DFT results

Formula & Symmetry & observed & Theory & Result \\
\hline
orthorhombic KNaSe & Pnma & volume 28.00 Å³/atom (diffraction) & r2SCAN+rVV10 & volume 27.4 Å³/atom \\
tetragonal Sc5OsZn4(001) surface & P4/mmm & - & r2SCAN & surface energy 1.35 J/m2 \\
orthorhombic Y3HgSe2 & Immm & - & r2SCAN & net magnetic moment 0.00 μB/atom \\
Ca3YPd4 & Pm & - & r2SCAN & volume 23.0 Å³/atom \\